| Crystal | Symmetry | Method | Volume [Å³ per atom] | experiment |
|---|---|---|---|---|
| W | Im-3m | EAM (force field) | 15 | volume = 15.85 Å³/atom (298 K, diffraction) |